We ran r2SCAN+rVV10 on CaCd2S3 (calcium cadmium sulfide) in Imm2 and found that its E_form is -1.22 eV atom⁻¹.
We ran DFT-r2SCAN on NbCuAl intermetallic in Amm2 and found that its volume is 14.5 Å^3/atom.
We ran DFT-r2SCAN on Sc4Ti3O12 (scandium titanium oxide) in P-1 and found that its volume is 10.7 Å^3/atom.
We ran Boltzmann equation in r2SCAN+rVV10, with Hg's mass set to 65.4 on ordered Hg0.5Zn0.5S in P-4m2 (temperature: 300, mass of: Hg, mass: 65.4) and found that its orientation-averaged phonon thermal conductivity at room temperature from the Boltzmann transport equation using r²SCAN and a modified mass for one element is 2.75 W/m·K, its maximum directional κ_L at room temperature from the r2SCAN phonon Boltzmann transport equation with one element's mass modified is 3.06 W/m·K, its r2SCAN BTE phonon thermal conductivity κ_ph in the direction of poorest heat conduction at room temperature, with one element assigned a different mass is 2.14 W/m·K, its κ_lat anisotropy ratio (max/min) at room temperature from the r2SCAN phonon BTE with mass substitution on a single element is 1.43, its r2SCAN BTE isotope-pure κ_ph at room temperature, averaged over directions, with one element assigned a different mass is 2.78 W/m·K and its average frequency-normalised phonon broadening at room temperature from Boltzmann transport in r2SCAN with a modified mass for one element is 4.08 %.
We ran strained cells' levels (r2SCAN, without spin-orbit coupling) on Sr3P4 (strontium phosphide) in Fdd2 and found that its electron DP constant is 2.5 eV.
When Zn4TeS3 in Pmn21 is calculated with strained cells' levels (r2SCAN, without spin-orbit coupling), the deformation potential E_def of the valence band is 2.2 eV.
When tau4-FeAl3Si2 in Pbcn is calculated with DFT-r2SCAN, the theoretical density is 3.76 g/cm3, the decomposition energy ΔE_d (compound minus competing phases) is 16 meV per atom, the cohesive energy E_c is 4.28 eV atom⁻¹ and the density of states at the Fermi level is 0.29 per eV per atom.
When NaV3O8 (sodium vanadium oxide) in P21/m is calculated with r2SCAN+rVV10, the bulk modulus is 61 GPa.
When Mg2GaPN4 in Pc is calculated with r2SCAN+rVV10, the stabilisation energy of the self-trapped hole relative to the delocalised hole is 0.15 eV and the single-particle level of the hole polaron measured from the VBM is 0.67 eV.
When BaAg3Al2 intermetallic in P6/mmm is calculated with r2SCAN+rVV10, the E_form is -0.18 eV atom⁻¹.
When NaHf3N4 (sodium hafnium nitride) in Pm-3m is calculated with r2SCAN, from the Fermi surface, the direction-averaged plasma frequency is 5.20 eV.
When NaPtGaO4 (sodium platinum gallium oxide) in Imma is calculated with DD-r2SCANH with spin-orbit coupling, the theoretical E_gap is 4.25 eV.
When ordered Sn0.5Si0.5C in Pna21 is calculated with r2SCAN+rVV10, the rigidity modulus is 137 GPa and the tensile modulus is 330 GPa.
We ran DFT-HSE06 on MgB7 (magnesium boride) in Imma and found that its theoretical E_gap is 2.16 eV. Experimentally, MgB7 (Imma) has a band gap of 1.9 eV (single crystal, UV-vis spectroscopy).
When Zr2AsTe in R3m is calculated with DFT-r2SCAN, the r.m.s. velocity on the Fermi surface is 5.36 10⁵ m/s, the plasma frequency along the a axis is 4.19 eV, the b-axis plasma frequency is 4.19 eV and the c-axis plasma energy ħω_p is 4.76 eV.
When Ni in Fm-3m is calculated with revTPSS, the E_form is 0.00 eV atom⁻¹.
We ran r2SCAN+U on RbNa7Co2O6 (rubidium sodium cobalt oxide) in C2/m and found that its maximum atomic magnetic moment μ_max is 2.37 μ_B, its saturation magnetisation μ_0M_s is 0.00 T and its energetic preference for ferromagnetism over the lowest-lying alternative ordering is -6 meV per magnetic atom.
We ran r2SCAN+U on the (51-1) surface of TlBa2FeO5 in C2/c and found that its ionization potential (IP) is 4.48 eV.
We ran r2SCAN+U on the (001) facet of Y2FeCrO6 (yttrium iron chromium oxide) in P21/c and found that its surface energy is 1.56 J/m^2.
When Cd3BeSe4 (cadmium beryllium selenide) in P-43m is calculated with Boltzmann equation in the hybrid HSE06, the coherence (tunnelling) conductivity normalised to total κ_L at room temperature (HSE06 + BTE) is 2.12 %, the ratio of largest to smallest principal lattice thermal conductivity at room temperature from the phonon Boltzmann equation at the HSE06 level is 1.00, the lowest directional lattice thermal conductivity at room temperature from the Boltzmann transport equation with HSE06 is 6.10 W/m·K, the mode-averaged relative phonon linewidth ⟨Γ/ω⟩ (HSE06 + BTE, 300 K) is 1.13 % and the κ_l,avg (HSE06, T = 300 K) is 6.1 W/m·K.
When Sc3Ga3Al intermetallic in Cmcm is calculated with DFT-r2SCAN, the net magnetic moment μ is 0.00 μ_B/atom.
We ran DFT-r2SCAN on LaNb2Ge2 (lanthanum niobium germanide) in I4/mmm and found that its frequency increase Δω of the highest Raman mode on a linear contraction of 1% is 11.6 cm-1.
We ran RPBE against the same mixture relaxed again on ZrTa2B4 (zirconium tantalum boride) in Immm (compare: mixture) and found that its ΔE_RPBE vs. competing-phase mixture is 22 meV per atom.
We ran r2SCAN+rVV10 on Na2Sn4O9 (sodium tin oxide) in P-3c1 and found that its E_form is -1.90 eV atom⁻¹.